trigonal magnesium metaphosphate in P3̄1m / MACE-MPA-0 (machine-learned potential) / energy of formation -2.33 eV/atom
PbHgSe2 in Amm2, at 1 GPa / rev-vdW-DF2 / volume 25.8 Å³/atom
CoRh2Se4 in C2/m / r²SCAN / volume 18.7 Å³/atom
hexagonal bismuth trifluoride in P6₃/mmc, under an applied pressure of 2.5 GPa / r2SCANh / calculated band gap 6.76 eV
trigonal C₂PbTa in P3m1 / MACE-MPA-0 (machine-learned potential) (remark: doubtful: it includes the strain energy of another functional's geometry) / energy of formation 0.83 eV/atom
monoclinic Cd₂CsNa₂O₄Rb in C2, +2.4% (001) biaxial strain, out-of-plane dimension fixed / r²SCAN / mean electron mass 0.34 m_e
orthorhombic GeNa₄Si₃ in Pmm2, (010) plane strained biaxially by +0.5% / r²SCAN / density of states within about 0.2 eV of the Fermi level 0.259 states/eV per atom / energy relative to the unstrained cell 0.211 meV/atom / mean in-plane stress, positive in tension 0.446 GPa
Co4Rh5Zn in P4/mmm / MACE-MPA-0 (machine-learned potential) / bulk modulus 205 GPa
rock-salt hafnium nitride / rev-vdW-DF2 / elastic constant C44 114.0 GPa / Poisson's ratio (Hill average) 0.261 / longitudinal speed of sound in a polycrystal 5.937 km/s / transverse speed of sound in a polycrystal 3.378 km/s / elastic Debye temperature 496.4 K; vs lab value: C44 150 GPa (295 K, neutron scattering), Poisson's ratio 0.25 (cubic), Debye temperature 421 K (B1, calorimetric, computed per mole of metal atoms only, low-temperature specific heat)
monoclinic C₃Cr₂Mo₂ in C2/m, -0.75% uniaxial strain parallel to [010] / r²SCAN / volume 10.5 Å³/atom
orthorhombic Cu₂GeO₆Sn in Pmm2, (001) plane strained biaxially by -1% / r2SCAN+D3(BJ) / density of states within about 0.2 eV of the Fermi level 0.464 states/eV per atom / energy relative to the unstrained cell 1.810 meV/atom / mean in-plane stress, positive in tension -2.084 GPa
tetragonal AlCCoNi₂ in P4/mmm / GGA-PBEsol / volume 10.3 Å³/atom